With PBEsol, we obtain for a substitutional aluminum impurity at the chromium site (site 2 of 2) in Cu2Cr3TaS8 (space group P2/m) (1 of 6 replaced) (remark: not the ground state) an a of 5.732 Å, a lattice parameter b of 6.772 Å, a c-axis length of 5.854 Å, an average nearest-neighbor distance at the 6-coordinate dopant site of 2.393 Å and a per-atom volume change ΔV/V0 of 0.841 %. With r²SCAN, we obtain for ordered AlAs0.6Sb0.4 (space group Imm2) a hole conductivity effective mass (directional harmonic mean) of 0.314 m0. Calculations on a thin film exposing the (100) face of LaVO3 (about 8 Å thick, with sulfur in place of the outermost oxygen) with PBEsol yield a max. atomic spin moment ms of 1.500 Bohr magnetons. With PET-OMat-S (machine-learned potential), we obtain for a substitutional yttrium impurity at the titanium site in geikielite (MgTiO3) (space group R-3) (1 of 8 replaced) a ΔE_sub of 1.6 eV. With HSE06, we obtain for a sheet of TlOCl an ionization potential of 8.4 eV. Calculations on a neutral iridium-site vacancy in VIr2Co (space group P4/mmm) (32-site supercell) with HSE06 yield a DOS within ~0.4 eV of EF of 0.400 states/eV per atom. Calculations on Hf2Si(10-10) surface (space group P-62m) (film thickness 12.5 Å) with vdW-DF2 yield a work function Φ of 3.5 eV. With HSE06, we obtain for the (010) surface of SnTiO3 (space group P21/m) (5.6 Å film) a theoretical band-gap energy of 3.6 eV. In the lab, bulk SnTiO3 (R-3) shows a band gap of 1.82 eV (powder, diffuse reflectance). Calculations on BaMn3As3(10-10) surface (space group P6_3/m) (film thickness 15.0 Å) with HSE06 yield a DOS within ~0.2 eV of EF of 0.320 states/eV per atom and a spin polarization near EF of -6.88 %. With LDA, we obtain for a neutral lanthanum-site vacancy (10-fold site) in La8Ge5Bi (space group I-4) (28-site supercell) (remark: doubtful: the average over energy may be far from the value at the Fermi level itself, and can even change the other way) a DOS within ~0.4 eV of EF of 0.649 states/eV per atom. Calculations on Mo2CoB2(100) surface (space group Immm) (film thickness 6.3 Å) with r2SCAN+rVV10 yield a DOS within ~0.2 eV of EF of 0.611 states/eV per atom. With revTPSS, we obtain for AgBO2(110) surface (space group I-42d) (film thickness 11.5 Å) (remark: doubtful: it includes the strain energy of another functional's geometry) a surface energy of 0.4 J m-2.